Calculated properties

[r2SCAN] rutile SnO2 (P42/mnm): cell volume per atom = 12.1 Å³ per atom; vs expt.: volume = 11.92 Å³/atom (diffraction)
[r2SCAN+rVV10] GeBi4Te7 (P-3m1), Se incorporated on the Te sublattice (site 3 of 4), 1 in 21: substitution energy = -0.18 eV
[HSEsol] MgTiCuIn, (110)-oriented film, about 11 Å thick, with Ga for the outermost In: density of states within about 0.2 eV of the Fermi energy = 0.365 states/eV per atom, electron spin polarization in an energy window around EF = 8.46 %, largest atomic spin magnetic moment = 1.048 μB
[PET-OMAD-S (machine-learned potential)] Sr2AuAl7 (P4mm), neutral Au interstitial, 40-atom cell, from the pure elements: defect formation enthalpy ΔHf = 0.81 eV
[PBEsol] Mg2PtPd3(010) surface (Cmmm), 12.1 Å film (remark: doubtful): density of states within about 0.2 eV of the Fermi energy = 0.606 states/eV per atom
[PBEsol] FeIr2Pd (R3m), (11-20) surface, 5.4 Å film: magnetic moment = 0.70 μB/atom
[r2SCAN] Y5Co2Pt (Fmmm), Fe incorporated on the Co sublattice, 1 in 8 (remark: doubtful: it includes the strain energy of another functional's geometry): substitution energy = 0.86 eV
[PBEsol] Heusler FeCo2Ge, Mo incorporated on the Ge sublattice, 1 in 8: density of states within about 0.4 eV of the Fermi energy = 0.936 states/eV per atom, electron spin polarization in an energy window around EF = -57.81 %, total spin moment per cell = 39.8 μB, largest atomic spin magnetic moment = 2.739 μB